formula; symmetry; case; method; remark; calculated band gap [eV]; lab value
O₅TiW; Pmn2₁, orthorhombic; -; HSEsol; -; 2.4; -
ZrTiGe2Si2; F222; (110) surface, 4.4 Å film; rev-vdW-DF2; -; 0.0; -
GeS₄Se₄SiSn₂; C2, monoclinic; -; PBE0@PBE; -; 3.2; -
ZnHgSeTe; R3m; (11-20) surface, 8.8 Å film; HSE06; -; 1.8; -
MoS₂Te₂W; -; 2D sheet; PBEsol; -; 0.0; -
zinc-blende ZnSe; F-43m; (110) surface, 8.0 Å film; PBE0@PBE; -; 3.6; bulk ZnSe (sphalerite, F-43m): band gap = 2.58 eV (at Γ)
rhombohedral dibismuth triselenide; R-3m, rhombohedral; -; HSE06; -; 0.6; band gap = 0.3 eV (rhombohedral, single crystal)
(110)-oriented zinc-blende cadmium monosulfide surface; F-43m, cubic; 8.4 Å film; HSE06@PBE; -; 2.5; bulk CdS (zincblende, F-43m): band gap = 2.4 eV (300 K, direct)
CoSbS; P213; (001) surface, 8.8 Å film; PBE; doubtful: the gap is so narrow that the bands may be crossed or inverted; 0.1; bulk CoSbS (Pbca): band gap = 0.69 eV (polycrystal, Arrhenius slope of the intrinsic resistivity above 700 K)
(001)-oriented AsIn₂P surface; P2₁3, cubic; 11.1 Å film; HSE06; -; 1.1; -
Br₃Cl₃Cs₂Te; Fmm2, orthorhombic; -; HSE06@PBE; -; 2.8; -
I₂Te₂Th; C2/m, monoclinic; -; HSE06; -; 1.5; -
Cd₃I₈Mg; -; 2D sheet; PBEsol; -; 2.3; -
Ge₅Si₃; P-43m, cubic; -; GFN1-xTB (tight binding); -; 0.2; -
Ga₄NP₃; Cm, monoclinic; -; r2SCAN; -; 0.0; -
L10 FeNi; -; -; LDA; -; 0.0; -